compound & space group & system & theory & remark & result & experiment \\
\hline
PbGe51 & P1 & (10-1) surface & DFT (r2SCAN) & - & E_surf 1.01 J m-2 & - \\
CuTl2Pb2 & #100 & - & DFT (r2SCAN) & - & bulk modulus 41 GPa & - \\
Fe10Ga4Te3 & #176 & - & DFT (r2SCAN) & - & E_f -0.05 eV atom⁻¹ & - \\
BaMg5Ge3 & #63 & - & DFT (r2SCAN) & - & E_f -0.42 eV atom⁻¹ & - \\
YbNiInGa & #62 & - & DFT (r2SCAN) & - & ρ_calc 9.17 g/cc; formation energy with respect to competing phases 35 meV per atom; cohesion energy 3.50 eV atom⁻¹; DOS(EF) 0.91 per eV per atom & - \\
CuAu-ordered CuInS2 & - & - & PBE0 & - & E_f -0.65 eV atom⁻¹ & CuInS2 (I-42d): formation enthalpy -221.7 kJ/mol \\
Mg3RuIr6ZnP6 & R-3m & - & DFT (PBEsol) & - & G 82 GPa; tensile modulus 217 GPa & - \\
BaIn2Al2 & #139 & - & r²SCAN+rVV10 & - & V/N 26.3 Å^3/atom & - \\
Sr3AcO3N & #71 & - & PBE0 & - & magnetic moment per atom 0.00 μ_B/atom & - \\
SrAgAsS3 & #31 & - & DFT (r2SCAN) & - & computed smallest direct gap 1.86 eV & - \\
Mn15FeV4N20 & #81 & - & DFT (r2SCAN) & - & bulk modulus 146 GPa & - \\
ordered BeSe0.5S0.5 & #33 & - & hybrid DFT (HSE06) & - & E_f -1.05 eV atom⁻¹ & - \\
ZrNbRu2 & #225 & - & DFT (r2SCAN) & - & ρ_calc 9.72 g/cc; formation energy with respect to competing phases 62 meV per atom; cohesion energy 6.63 eV atom⁻¹; DOS(EF) 0.78 per eV per atom & - \\
Mg6TiO8 & #12 & - & hybrid DFT (HSE06) & - & computed smallest direct gap 4.44 eV; ρ_calc 3.60 g/cc; formation energy with respect to competing phases 21 meV per atom & - \\
Bi2Hf24Zr11Ge11O96 & #44 & - & DFT (r2SCAN) & - & magnetic moment per atom 0.00 μ_B/atom & - \\
Sr4As2O & #129 & - & G₀W₀@r²SCAN (with r²SCAN's spin-orbit coupling added) & - & computed Eg^dir (G0W0+SOC) 1.97 eV; computed Eg,dir − Eg (G0W0+SOC) 0.10 eV & - \\
Ca2GeN2 & #135 & - & DFT (r2SCAN) & - & V/N 15.6 Å^3/atom & - \\
Cd15Zn16AlPTe31 & #1 & (0 1 -1) surface plane & DFT (r2SCAN) & - & E_surf 0.28 J m-2 & - \\
Zr9Ta7N24 & #146 & (11-20) surface plane & DFT (r2SCAN) & - & E_surf 1.61 J m-2 & - \\
Ba20OTe19 & #2 & - & DFT (r2SCAN) & - & G 17 GPa; tensile modulus 42 GPa & - \\
AgInGeS4 & #82 & Ga at the Ge position & the study of a defect (r²SCAN, along one configuration coordinate) & - & room-temperature linewidth of the acceptor emission band 0.28 eV; Huang-Rhys factor of the defect 9.3 & - \\
ZnAl & #166 & - & DFT (r2SCAN) & - & V/N 15.2 Å^3/atom & - \\
Ca3Cd2O5 & #71 & H at an interstitial site & a hydrogen-like model (on r²SCAN+rVV10's band mass) & a hydrogen-like estimate & DD-RSH-CAM depth of the defect's deepest level from the nearer band edge 0.02 eV; DD-RSH-CAM donor ionization energy of interstitial hydrogen (level below EC) 0.02 eV & - \\
ZnMoTeO6 & #18 & - & the RPA on parting layers (on PBEsol's orbitals, with r²SCAN+D4's spacing and relaxation) & - & exfoliation energy per unit area at the RPA level 24.2 meV/Å^2 & - \\